LDA run on CdZn2S3 [P3m1, no. 156], (0001) in-plane biaxial strain of +2.4%, no out-of-plane cell relaxation finished: strain-induced change in total energy = 12.01 meV per atom, average in-plane stress (σ_xx + σ_yy)/2 (tensile > 0) = 3.846 GPa
PBEsol run on ordered Zr0.5Hf0.5O2 [R-3m, no. 166] finished: static dielectric constant ε_0 = 36.8 [expt.: Zr0.5Hf0.5O2 (orthorhombic Pca2_1 (ferroelectric), Pca21): static permittivity = 32 (film, 10 nm, 300 K, capacitance-electric field measurement)]
PBE run on monoclinic caesium hydrogen sulphate, -1% biaxial strain parallel to (100) finished: longest center-to-vertex distance in the O coordination polyhedron = 1.548 Å, out-of-plane strain ε_⊥ for the (100) orientation = 0.991 %
MACE-MPA-0+D3(BJ) (machine-learned potential) run on Ca5As3H [P63/mcm], +2% biaxial strain in the (0001) plane finished: strain-induced change in total energy = 7.869 meV per atom, average in-plane stress (σ_xx + σ_yy)/2 (tensile > 0) = 2.742 GPa
PBEsol run on PtAgCu2 [R-3m], on the lattice of NiAgCu2 finished: DOS within ~0.2 eV of E_F = 0.300 states/eV per atom, mean carrier speed at the Fermi energy = 9.682 10⁵ m/s, orientationally averaged unscreened plasma frequency = 7.789 eV, intraband plasma frequency ω_p (E ∥ ab) = 8.172 eV, free-carrier plasma energy in the c direction = 6.960 eV, ⟨ρλ⟩ (orientational average) = 7.955 10⁻¹⁶ Ω m²
HSE06@PBE run on ZrPtS2Se2, two-dimensional structure, uniaxial strain of +3% in the sheet plane, transverse to the shortest primitive vector finished: calculated electronic band gap = 1.21 eV
PBEsol run on ordered PbCl0.4Br1.6 [P4/n, no. 85] finished: stiffness matrix element C33 = 36.53 GPa, stiffness matrix element C44 = 12.08 GPa, Hill-averaged Poisson ratio = 0.323, longitudinal sound speed in the polycrystalline material = 2.783 km/s, aggregate shear-wave velocity V_S = 1.424 km/s, elastic-constant Debye temperature T_D = 154.0 K
r2SCAN+rVV10 run on LaLuAl2O6 [I-42m] finished: reciprocal of the direction-averaged inverse hole effective mass = 1.142 m_e